1. PdGa (Pm-3m, no. 221): r²SCAN calculated band gap 0.00 eV
2. YCo4B4 (P42/nmc, no. 137): r²SCAN (remark: the magnetic order is undecided) largest atomic moment 0.64 μB, magnetisation 0.00 T, size of the spin polarisation at Fermi level 0.0 %, lead of parallel spins over the best other order -1 meV per magnetic atom
3. Ti2Ag (I4/mmm, no. 139): r²SCAN magnetic moment 0.00 μB/atom
4. Cs2ZnF4 (I4/mmm): r²SCAN formation energy -2.84 eV/atom
5. LaBi3S6 (P21/c, no. 14): r2SCAN+rVV10 volume 24.9 Å³/atom
6. KSn4(PO4)3 (F-43c, no. 219): r2SCAN+rVV10 volume 16.1 Å³/atom [experimental value: KSn4(PO4)3 (R3c): volume = 16.74 Å³/atom (293 K, diffraction)]
7. Pd2HgPb2Bi (Fmm2, no. 42): linear response in PBEsol electron-phonon coupling λ 0.49
8. YCCl (C2/m, no. 12): GGA-PBE volume 22.1 Å³/atom
9. Sr2PtH6 (Fm-3m): r²SCAN magnetic moment 0.00 μB/atom
10. SrTeO3 (P21/m, no. 11): HSE calculated least direct gap 3.12 eV
11. ScCrC2 (P63/mmc, no. 194): r2SCAN, from the optical spectrum plasma energy of the free electrons 3.41 eV
12. Li5AgAs2 (P-4m2): r²SCAN electronic permittivity by r2SCAN 9.88
13. YPd2In (Fm-3m): GGA-PBEsol volume 18.7 Å³/atom
14. Be2Os(CN)6 (Immm): GGA-PBEsol magnetic moment 0.00 μB/atom
15. Pd5ZnSe (P4/mmm): r²SCAN density 10.26 g/cm³, energy above competing phases -15 meV/atom, cohesive energy 3.84 eV/atom, states at Fermi level 0.26 per eV per atom
16. Ba3SrPtHg3 (R-3m, no. 166): r2SCAN+rVV10 share of sunlight that a flat surface absorbs 38 %, plasmonic quality −ε1/ε2 at 800 nm 0.95
17. MgHg2 (I4/mmm, no. 139): phonons alone in PBEsol, at 300 K mean free path of electrons at 300 K 11.0 nm
18. CdGaPS (Pmn21): HSE calculated least direct gap 1.95 eV, density 4.48 g/cm³, energy above competing phases 30 meV/atom
19. ScHfCuZn (F-43m): GGA-PBEsol magnetic moment 0.16 μB/atom
20. Nb2CN (R-3m): r²SCAN width of the hyperbolic range of photon energy 0.48 eV, chroma C* 9, lightness L* 84, redness a* -2, yellowness b* 9, least plasma energy over polarisations 4.27 eV
21. NaLiY2O4 (C2): r²SCAN largest coupling of a longitudinal thickness vibration 9.2 %, largest longitudinal piezoelectric strain coefficient 19.3 pC/N, largest longitudinal piezoelectric stress coefficient 1.97 C/m², largest transverse coefficient e31,f of a clamped film 2.56 C/m², largest longitudinal piezoelectric voltage coefficient 76.6 mV m/N, largest harvesting figure e31,f²/ε 25.2 GPa
22. SrS3 (P-421m, no. 113): r2SCAN+rVV10 volume 22.1 Å³/atom
23. TbScS3 (Pnma): r²SCAN electronic permittivity 7.27, lowest optical vibration at Γ 29 cm⁻¹, highest vibration at Γ, with the longitudinal shift 399 cm⁻¹, mean frequency of the polar vibrations 167 cm⁻¹
24. Al5AsO9 (P-3, no. 147): HSE calculated least direct gap 5.72 eV